{"compound": "MgTiO2(OH)2", "space_group": "Pm, monoclinic", "method": "r²SCAN", "density [g/cm^3]": 3.38, "signed distance to the hull of all other phases (positive above) [meV atom⁻¹]": 6, "E_coh per atom [eV atom⁻¹]": 5.22}
{"compound": "PtGeSe", "space_group": "P213, cubic", "method": "r2SCAN+rVV10", "net magnetic moment μ [μB per atom]": 0.00}
{"compound": "CaSiO3 (monocalcium silicate)", "space_group": "Cmcm, orthorhombic", "observed": "CaSiO3 (wollastonite, P-1): formation enthalpy -1630 kJ/mol (298 K, derived from reaction equilibria, phase equilibrium experiments)", "method": "r²SCAN", "E_form [eV atom⁻¹]": -3.26}
{"compound": "SrAgO2", "space_group": "P4/mmm, tetragonal", "method": "r2SCAN+rVV10", "cell volume per atom [Å³/atom]": 14.6}
{"compound": "ZrNbTlC", "space_group": "P-6m2, hexagonal", "method": "r²SCAN", "net magnetic moment μ [μB per atom]": 0.00}
{"compound": "KTa(BO3)2", "space_group": "R-3, rhombohedral", "method": "r²SCAN", "density [g/cm^3]": 4.47, "signed distance to the hull of all other phases (positive above) [meV atom⁻¹]": 10, "E_coh per atom [eV atom⁻¹]": 6.59}
{"compound": "K2HgSnSe4", "space_group": "I-42m, tetragonal", "method": "perturbation theory for the dielectric response (r2SCAN)", "high-frequency dielectric constant ε∞ used in the polaron model": 5.95}
{"compound": "CdSnF4", "space_group": "Aem2, orthorhombic", "method": "r2SCAN+rVV10", "E_form [eV atom⁻¹]": -2.42}
{"compound": "Sr2IrSiC6", "space_group": "P-6m2, hexagonal", "method": "GGA-PBEsol", "E_form [eV atom⁻¹]": -0.30}
{"compound": "ZnAl", "space_group": "P4/nmm, tetragonal", "method": "r²SCAN", "electron-phonon resistivity at 300 K along the direction of highest conductivity [uOhm cm]": 3.50, "resistivity anisotropy ρ_max/ρ_min": 1.56, "phonon contribution to the resistivity at 77 K (Ziman formula, r2SCAN meta-GGA) [uOhm cm]": 0.56, "temperature coefficient of resistivity (TCR) due to electron-phonon scattering at 300 K, calculated with r2SCAN [% per K]": 0.373, "Drude mean free time of electrons at 300 K from the r2SCAN functional [fs]": 11.4, "Drude plasma frequency calculated with r2SCAN [eV]": 10.38}
{"compound": "LiF (lithium fluoride)", "observed": "formation enthalpy -616 kJ/mol (298 K)", "method": "r2SCAN+rVV10", "E_form [eV atom⁻¹]": -3.20}
{"compound": "CaGa", "space_group": "Pm-3m", "method": "r²SCAN", "width of the photon-energy range with indefinite permittivity [eV]": 0.00, "CIE 1976 a,b chroma": 15, "redness (a*)": 2, "CIE b*": 15, "plasma energy (minimum over polarisation directions) [eV]": 6.65, "planar-surface αs [%]": 31}
{"compound": "Sr2PdH6", "space_group": "Fm-3m, cubic", "method": "r²SCAN", "remark": "the magnetic order is undecided", "site magnetic moment (max.) [μ_B]": 0.19, "saturation magnetization [T]": 0.00, "magnitude of the spin polarization at the Fermi level [%]": 0.0, "ferromagnetic stabilization energy relative to the lowest competing magnetic order [meV per magnetic atom]": -3.2}
{"compound": "LiBrO3", "space_group": "P63, hexagonal", "method": "HSE", "calculated electronic band gap [eV]": 6.19}
{"compound": "ScSeI", "space_group": "Pmmn", "method": "derived from perturbation theory for the dielectric response (r2SCAN)", "difference between the in-plane principal refractive indices": 0.029}
{"compound": "RbCdSb", "space_group": "P63/mmc, hexagonal", "method": "an independent-particle absorption spectrum (r2SCAN+rVV10, shifted to HSE06's gap)", "birefringence at 589 nm": 0.874, "RI at 589 nm": 3.24, "calculated blueshift of the optical absorption onset from the electronic band gap [eV]": 0.01}
{"compound": "Bi3Se2S2Cl", "space_group": "C2/m, monoclinic", "method": "HSE", "calculated electronic band gap [eV]": 1.07}
{"compound": "LiIrS2", "space_group": "Fd-3m, cubic", "method": "DD-r2SCANH with spin-orbit coupling", "calculated electronic band gap [eV]": 2.25}
{"compound": "CaSmAlO4", "space_group": "I4mm, tetragonal", "method": "HSE", "remark": "4f levels left out", "calculated minimum vertical gap between the valence and conduction bands [eV]": 5.39}
{"compound": "ZrO(SO4)", "space_group": "P4/nmm", "method": "HSE", "calculated electronic band gap [eV]": 5.38}
{"compound": "CaAu2", "space_group": "I4/mmm, tetragonal", "observed": "CaAu2 (Imma): volume 21.88 Å³/atom (diffraction)", "method": "GGA-PBE", "cell volume per atom [Å³/atom]": 21.9}
{"compound": "CaNiSi3", "space_group": "I4mm", "method": "r²SCAN", "E_form [eV atom⁻¹]": -0.49}
{"compound": "PbSnI4", "space_group": "P2/m, monoclinic", "method": "vdW-DF-cx", "net magnetic moment μ [μB per atom]": 0.00}
{"compound": "Cs2TeSeS", "space_group": "Cm, monoclinic", "method": "r2SCAN+rVV10", "net magnetic moment μ [μB per atom]": 0.00}